crystal, space group, system, functional, remark, result, experimental value
Hg2BC2, I4/mmm, -, DFT-r2SCAN, -, lowest optical phonon frequency at Γ (imaginary shown as negative) 48.16 cm^-1, -
CsRb3Se2 (cesium rubidium selenide), P-4m2, -, rMS-RPBEl, -, E_form -1.06 eV atom⁻¹, -
Ca3GaO (calcium gallium oxide), Pm-3m, -, HSE12s, -, D(E) averaged from about 0.4 eV below to about 0.4 eV above EF 0.467 states/eV per atom; highest zone-center phonon frequency of the computed cell 349.0 cm^-1, -
wurtzite BP, P63mc, -, DFT-PBEsol, -, computed min. direct gap 2.689 eV, "BP (F-43m): smallest direct gap = 4.25 eV (film, photo- and electroreflectance)"
GaAlNSb, Cc, -, DD-RSH-CAM, -, computed min. direct gap 1.151 eV, -
Ba3La4S9 (barium lanthanum sulfide), R3, -, DFT-r2SCAN, without LO-TO splitting, top zone-centre optical mode 335 cm^-1, -
Na2CdSnSe2S2, C2, -, MACE-MPA-0 (machine-learned potential), -, E_form -0.78 eV atom⁻¹, -
MgNaAgSnS4, I-4, +0.8% uniaxial strain along [001], DFT-r2SCAN, -, lowest optical phonon frequency at Γ (imaginary shown as negative) 50.34 cm^-1; mean electronic dielectric constant ε∞ 4.764; directionally averaged long-wavelength refractive index 2.183, -
HfPd5Al, P4/mmm, -, DFT (LDA), -, E_form -0.83 eV atom⁻¹, -
AlHNaSb, P63mc, -, DFT-r2SCAN, -, V/N 22.3 Å³ per atom, -
CuAu-I AlAs2Ga, -, ε_biax = -1.5% in the (100) plane, DFT-r2SCAN, -, V/N 22.3 Å³ per atom, -
Sn-Cu compound SnCu, P6/mmm, -, DFT (LDA), -, E_form 0.11 eV atom⁻¹, -
As3In6PSb2, P-4m2, -, MN15, -, computed min. direct gap 0.602 eV, -
rock-salt CaSe, -, -, DFT-r2SCAN, -, polycrystalline shear modulus in the Voigt-Reuss-Hill approximation 36.14 GPa; VRH Young's modulus 88.07 GPa; C11 116.9 GPa; C12 19.78 GPa; C44 29.62 GPa; highest zone-center phonon frequency of the computed cell 198.7 cm^-1, -
Ti-Pb compound Ti2Pb, Cmcm, -, optB88-vdW, -, V/N 19.2 Å³ per atom, -
OsP4Si4, P1, -3% strain applied along the [010] axis, DFT-r2SCAN, without LO-TO splitting, top zone-centre optical mode 544 cm^-1, -